When FeNi (I41/amd, No. 141) is calculated with DFT-PBEsol, the magnetic moment per atom is 1.6 μ_B/atom. In experiments on FeNi (alloy, Fm-3m), the saturation moment per atom is 1.64 μB (magnetic induction).
We ran MVS on the (11-20) surface of CrInO2 (R-3m, No. 166) (film 9.0 angstroms in thickness) and found that its magnetic moment per atom is 0.8 μ_B/atom.
We ran optB86b-vdW on MgMnP (P4/nmm, No. 129) and found that its magnetic moment per atom is 0.7 μ_B/atom.
When a film, in (110) orientation, of barium vanadium trisulfide (approximately 11 Å thick, with O on the outermost S sites) is calculated with DFT-PBEsol, the magnetic moment per atom is 0.1 μ_B/atom.
We ran LDA (VWN) on CsCl-type neptunium monoarsenide (Pm-3m, No. 221) and found that its magnetic moment per atom is 1.9 μ_B/atom.
When Au4CrPd4 (I4/mmm, No. 139) is calculated with AM05 (remark: not the ground state), the magnetic moment per atom is 0.4 μ_B/atom.
When a film, in (110) orientation, of AgTi4Zn (approximately 8 Å thick, with Cu on the outermost Ag sites) is calculated with HSEsol, the magnetic moment per atom is 0.5 μ_B/atom.
When Ba3SrNi2O8 (Amm2) is calculated with DFT-PBEsol, the magnetic moment per atom is 0.1 μ_B/atom.
When CsF6KRh (P3m1, No. 156) is calculated with OFR2, the magnetic moment per atom is 0.1 μ_B/atom.
When Fe8Ni2InGa3 (Pm) is calculated with DFT-PBEsol, the magnetic moment per atom is 1.2 μ_B/atom.
When CoCu6 (R-3m) is calculated with DFT (r2SCAN), the magnetic moment per atom is 0.3 μ_B/atom.
When the (1 1 0) surface of Al2NiTi (P4/mmm, No. 123) (film 4.0 angstroms in thickness) is calculated with DFT (LDA), the magnetic moment per atom is 0.2 μ_B/atom.
We ran DFT-PBEsol on the (1 1 0) surface of CrZn3Zr4 (P4/mmm, No. 123) (film 6.9 angstroms in thickness) (remark: doubtful) and found that its magnetic moment per atom is 0.1 μ_B/atom.
When the (1 1 0) surface of Co4MnPd (P2/m, No. 10) (film 8.9 angstroms in thickness) is calculated with DFT (r2SCAN), the magnetic moment per atom is 2.0 μ_B/atom.
We ran DFT (r2SCAN) on the (0 0 1) surface of In2O5V (Cmcm, No. 63) (film 15.4 angstroms in thickness) and found that its magnetic moment per atom is 0.1 μ_B/atom.
When a film, in (010) orientation, of CoNi3Pt3 (thickness: approx. 7 Å, indexing: ordered cell, substitution: Au for outermost Pt) is calculated with BLYP, the magnetic moment per atom is 0.7 μ_B/atom.
When a film, in (001) orientation, of gadolinium monophosphide (approximately 8 Å thick, with La on the outermost Gd sites) is calculated with WC, the magnetic moment per atom is 1.2 μ_B/atom.
We ran DFT (LDA) on Pu2Pt (Pnma) and found that its magnetic moment per atom is 3.8 μ_B/atom.
When a sheet of MnNi2S6 (C2/m) (1 layer) is calculated with DFT (r2SCAN), the magnetic moment per atom is 0.3 μ_B/atom.
We ran DFT (r2SCAN) on the (10-10) surface of F6RhZn (R-3, No. 148) (film 5.8 angstroms in thickness) and found that its magnetic moment per atom is 0.1 μ_B/atom.
We ran HISS on the (1 1 0) surface of HfMn2Nb (Fm-3m, No. 225) (film 6.5 angstroms in thickness) and found that its magnetic moment per atom is 1.0 μ_B/atom.
We ran DFT (r2SCAN) on the (1 0 1) surface of Mn5Nb4Zr (P4/mmm, No. 123) (film 6.0 angstroms in thickness) and found that its magnetic moment per atom is 0.8 μ_B/atom.
We ran DFT (r2SCAN) on the (110) surface of TiNbVSn (F-43m) (4.5 Å film) (remark: doubtful) and found that its magnetic moment per atom is 0.1 μ_B/atom.
We ran vdW-DF2 on Cu8Fe (I4/mmm, No. 139) (remark: not the ground state) and found that its magnetic moment per atom is 0.3 μ_B/atom.